First-principles data

Formula  Space group  Method  V/N [Å³/atom]  experimental value
LiLuCl4  I4_1/a  r2SCAN+D4  21.6  -
barium titanium selenide (BaTiSe3)  P6_3/mmc  rev-vdW-DF2  25.4  -
PbHgO2  Pnma  r2SCAN+rVV10  18.3  -
ordered GaGe0.5Si1.5P  R3m  DFT-r2SCAN  20.5  -
chalcopyrite CdSnP2  I-42d  DFT-r2SCAN  25.5  -
KF7  I-43m  DFT-r2SCAN  15.5  -
CsZrI2F5  P2/m  r2SCAN+rVV10  26.5  -
zirconium monochloride (ZrCl)  R-3m  r2SCAN+rVV10  22.6  volume 22.37 Å³/atom (diffraction)
NaLuGe  F-43m  DFT-r2SCAN  25.7  -
ScCo2Ge2  I4/mmm  DFT-PBEsol  14.3  -
LaTiTaO6  P2_12_12_1  DFT-r2SCAN  12.6  -
TaNCl  Pmmn  r2SCAN+rVV10  17.3  -
Na2Si(O2)3  P321  DFT-HSE06  12.2  -
CrMoF6  R-3  r2SCAN+U  12.9  -
Cs2PoSeS  Imm2  DFT-r2SCAN  37.1  -
LiMgPdSn  F-43m  DFT-r2SCAN  16.9  volume 16.54 Å³/atom (diffraction)
Hf2PtSi  Amm2  rev-vdW-DF2  18.1  -
zirconium nitride iodide (ZrNI)  I-4m2  r2SCAN+rVV10  24.2  -
Cs2LiLuBr6  Fm-3m  r2SCAN+rVV10  32.2  -
CsTl2F3  I4/mmm  DFT-r2SCAN  23.6  -
germanium monohydride (GeH)  P6_3/mmc  vdW-DF3-opt2  21.2  -
Rb3BiS4  R3c  DFT-r2SCAN  33.5  -
HfTi2N  Cmmm  DFT-r2SCAN  14.8  -
Ba2GeBr6  P31m  r2SCAN+rVV10  31.5  -